According to r2SCAN+D3(BJ)-ATM, the (110) MgSc$_3$Ru$_2$ surface (space group P4/mmm, tetragonal) (9.1 Å thick) has a specific surface energy of 1.88 J m-2.

At the hybrid DFT (HSE06) level, the (110) TaO$_2$ surface (space group I4$_1$/a, tetragonal) (3.4 Å thick) shows a calculated E$_g$ of 0.00 eV. Experiment gives TaO2 (P42/mnm) a band gap of 0.3 eV (film, spectroscopic ellipsometry).

According to hybrid DFT (HSE06), a (001)-oriented surface of marrite (AgPbAsS$_3$) (3.6 Å thick) has an ionization potential (IP) of 5.66 eV.

According to hybrid DFT (HSE06), K$_4$H$_3$Cl (space group Cmmm, orthorhombic) has a calculated widest band gap in the vicinity of the Fermi level of 4.701 eV and a calculated HOMO-LUMO energy gap ΔE$_{HL}$ of 4.701 eV.

According to EAM (force field), MoPt$_5$Cu$_4$ (space group P4/mmm, tetragonal) has a min. optical phonon freq. at Γ (imag. as negative) of 36.20 cm^-1.

At the SCAN level, Ru$_2$Co$_2$Cu$_4$Al$_7$Cd (space group I4mm, tetragonal) (far configuration) shows a DOS within ~0.4 eV of E$_F$ of 0.295 states/eV per atom.

At the hybrid DFT (HSE06) level, a (10-10) film of Ti4Ir3 (about 13 Å thick, with Hf for the outermost Ti) shows a workfunction of 3.44 eV.

At the PET-MAD-S 1.6 (machine-learned potential) level, Ti$_3$NbC$_2$N$_2$ (space group R3m, rhombohedral) shows a min. optical phonon freq. at Γ (imag. as negative) of 122.3 cm^-1.